Calculated properties

compound	symmetry	case	functional	remark	result	measured
HfO8Ti3	P422, #89	-	rVV10	-	calculated E_g (direct) 2.134 eV	-
L12 Cu3Ag	Pm-3m	-	PBEsol	-	K_0 149 GPa	-
AlCuPtSc	F-43m, #216	-	HLE17	-	DOS within ~0.2 eV of E_F 0.589 states/eV per atom; avg. Fermi velocity v_F 4.729 10⁵ m/s	-
Fe2Co2Sn	R-3m	-	PBEsol	-	DOS within ~0.2 eV of E_F 0.797 states/eV per atom; near-E_F spin polarization -51.53 %; highest spin magnetic moment among all atomic sites 2.558 μ_B; E_MAE (easy axis > 0) 0.071 meV atom⁻¹; magneto-crystalline anisotropy energy (MAE) per volume (positive values favour an easy axis) 0.907 MJ/m³; orbital contribution to the magnetic moment of the most magnetic element 0.059 μ_B	-
MgZn3Se4	P3m1	-	PBEsol	-	ΔE_f -0.79 eV atom⁻¹	-
barium titanium selenide	I4/mcm, #140	-	PET-MAD-S 1.6 (machine-learned potential)	-	ΔE_f -1.72 eV atom⁻¹	-
BiGeS2ScY3	Pm, #6	-	PBEsol	-	ΔE_f -1.45 eV atom⁻¹	-
CoRu2Sb	Fm-3m	+3% biaxial strain in the (111) plane, other dimensions held	HSE06	-	net magnetization 0.57 μB per atom	-
DyInSe2	R-3m, #166	-	HSE06	doubtful: the run may have ended in a false, metastable or unconverged electronic or spin state	DOS within ~0.2 eV of E_F 0.881 states/eV per atom; near-E_F spin polarization -84.41 %; highest spin magnetic moment among all atomic sites 4.771 μ_B	-
BaIn2Ir	Cmcm, #63	-	PBEsol	-	atomic volume 25.0 Å³ per atom	volume 25.71 Å³/atom (diffraction)
Cu12SnZn3	P4/mmm, #123	-	r2SCAN	-	DOS within ~0.4 eV of E_F 0.272 states/eV per atom	-
H22N2O6P2Si6	P21/c, #14	-	r2SCAN+rVV10	doubtful	hole effective mass m_h* harmonically averaged over directions 3.240 m0	-
Pb2SeTe	Fd-3m	-	HSE06	-	ρ_calc 8.096 g/cc; average nearest-neighbor distance 3.137 angstrom; a 12.68 angstrom	-
AuBr4Cl2Cs2Cu	I4/mmm, #139	uniaxial strain ε = -3% along [100]	r2SCAN	-	atomic volume 31.3 Å³ per atom	-
Co5In2Ni	R3m	+2% biaxial strain in the (10-10) plane	PBEsol	-	atomic volume 13.3 Å³ per atom	-
Sr3Y2MoO9	P-3m1	-	PBEsol	-	atomic volume 14.7 Å³ per atom	-
Mo4Nb3W	P4/mmm, #123	-	PBEsol	-	softest optical mode frequency at q = 0 (negative if unstable) 64.39 cm⁻¹	-
D03 GaMn3	-	biaxially strained by +3% in the (111) plane	LDA	-	DOS within ~0.2 eV of E_F 1.139 states/eV per atom; avg. Fermi velocity v_F 1.564 10⁵ m/s; highest spin magnetic moment among all atomic sites 2.091 μ_B; E_MAE (easy axis > 0) -0.011 meV atom⁻¹; magneto-crystalline anisotropy energy (MAE) per volume (positive values favour an easy axis) -0.155 MJ/m³; orbital contribution to the magnetic moment of the most magnetic element 0.030 μ_B	unstrained GaMn3 (D0_22, I4/mmm): magnetic anisotropy constant 1 MJ/m³ (298 K); unstrained GaMn3 (I4/mmm): ordered moment 3 μB (powder, for Mn, neutron diffraction)
CCuY	P42/mmc, #131	-	PBEsol	-	DOS within ~0.2 eV of E_F 0.311 states/eV per atom; VRH shear modulus G 56.09 GPa; Young's modulus (Voigt–Reuss–Hill average) 146.7 GPa; second-order elastic constant C11 285.5 GPa; second-order elastic constant C12 77.36 GPa; second-order elastic constant C13 61.55 GPa	-
MgAl2SnO6	P-3m1	at 4.5 GPa	rev-vdW-DF2	-	atomic volume 10.7 Å³ per atom	-
Co2FeZn	Fm-3m, #225	-	HISS	-	softest optical mode frequency at q = 0 (negative if unstable) 201.4 cm⁻¹	-
Al4FeSc2Sn2	I4/mmm, #139	-	HSE06	-	ΔE_f -0.35 eV atom⁻¹	-
Cr3FeCo4	P21/m	-	MEAM (force field)	-	VRH shear modulus G 45.66 GPa; Young's modulus (Voigt–Reuss–Hill average) 126.9 GPa; Γ-point frequency of the computational cell's topmost phonon branch 263.7 cm⁻¹; ΔE relative to the Fmm2 configuration 0.175 meV atom⁻¹; isotropic Poisson ratio (VRH) 0.389; v_L (polycrystal) 5.552 km/s	-
AsCHf2	P63/mmc, #194	-	SevenNet-0 (machine-learned potential)	-	K_0 167 GPa	-
Ti6C5S	C2/m	at 6 GPa	OFR2	-	DOS within ~0.4 eV of E_F 0.296 states/eV per atom	-
Ga2La3Ni4	C2/m, #12	biaxially strained by +1.6% in the (100) plane	rSCAN	-	calculated VBM–CBM gap 0.00 eV	-
Ta4Ir	I4/m	-	r2SCAN	-	atomic volume 17.1 Å³ per atom	-
BrCl5Cs2V	I4mm, #107	-	PET-OMat-S (machine-learned potential)	-	atomic volume 33.4 Å³ per atom	-
PbSc4Te3	Pm-3m, #221	-	GAM	-	K_0 53 GPa	-
Au8BiIn2	P-1, #2	biaxially strained by -0.8% in the (100) plane	PBEsol	-	atomic volume 19.6 Å³ per atom	-
CdCu2GeSe2Te2	C2, #5	biaxially strained by -0.8% in the (010) plane	r2SCAN	-	atomic volume 25.6 Å³ per atom	-
HfSnPtTe6	P3m1	at 3 GPa	rev-vdW-DF2	-	DOS within ~0.2 eV of E_F 0.466 states/eV per atom	-